1. chalcopyrite CdSnAs2 (space group #122), (110) in-plane biaxial strain of +0.75%: DFT (r2SCAN) theoretical band-gap energy 0.00 eV; vs measured: unstrained CdSnAs2 (chalcopyrite, I-42d): band gap 0.26 eV (0 K)
2. CdO (space group #221), at 12 GPa: DFT (r2SCAN) cell volume per atom 11.4 A^3/atom; vs measured: CdO (Fm-3m) at ambient pressure: volume 12.94 Å³/atom (diffraction)
3. SiH4 (space group #217): HSE06+D3 mass density 0.758 g/cm³, mean nearest-neighbour distance 1.481 angstrom, mean first-shell distance at the H site 1.481 angstrom
4. C4H8N2O4 (space group #12), at 2 GPa: PBEsol+D3(BJ) theoretical lowest direct bandgap 2.997 eV
5. Sc4SeSTe4 (space group #6): HSE06+D3 cell volume per atom 28.3 A^3/atom
6. H3PO4 (space group #8), at 4 GPa: HSE06+D3 a 5.459 angstrom, unit cell dimension b 6.130 angstrom, length of lattice vector c 4.455 angstrom, mass density 2.518 g/cm³, mean nearest-neighbour distance 1.104 angstrom, distance from hydrogen to the closest atom in its first coordination shell 0.974 angstrom; vs measured: H3PO4 (phase not stated) at ambient pressure: density 2.021 g/cm³ (195 K, gas volumetry)
7. Sc2Si4O11 (space group #2), uniaxial strain ∥ [100]: +1.6%: r2SCAN+rVV10 theoretical lowest direct bandgap 4.730 eV
8. Nb3Fe2Ni (space group #139): SevenNet-l3i5 (machine-learned potential) min. optical phonon freq. at Γ (imag. as negative) -81.58 cm^-1
9. NaRuFeP2 (space group #5): DFT (r2SCAN) theoretical band-gap energy 0.00 eV
10. Ta4MgC2As (space group #187): hybrid DFT (HSE06) ΔHf -0.56 eV atom⁻¹
11. LaLuCu2O5 (space group #8), +3.6% [010] uniaxial strain, lateral dimensions fixed: MACE-MPA-0 (machine-learned potential) E_strain 12.51 meV per atom, uniaxial stress (tension positive) 8.174 GPa
12. Rb2CaZn2S4 (space group C2/m): DFT (PBEsol) Voigt–Reuss–Hill shear modulus 19.94 GPa, polycrystalline Young's modulus (Hill) 49.72 GPa, ν_VRH 0.247, speed of sound (longitudinal, polycrystalline) 4.076 km/s, polycrystalline transverse sound velocity 2.363 km/s
13. V3InGa2O9 (space group P21): PBE+U ΔHf -2.20 eV atom⁻¹
14. W2TiMoTe8 (space group P3m1): DFT (r2SCAN) (remark: doubtful: it includes the strain energy of another functional's geometry) ΔHf -0.28 eV atom⁻¹
15. GeSi3O8 (space group #65): TM cell volume per atom 8.2 A^3/atom
16. AuSnSb (space group #156): SevenNet-l3i5 (machine-learned potential) ΔHf -0.09 eV atom⁻¹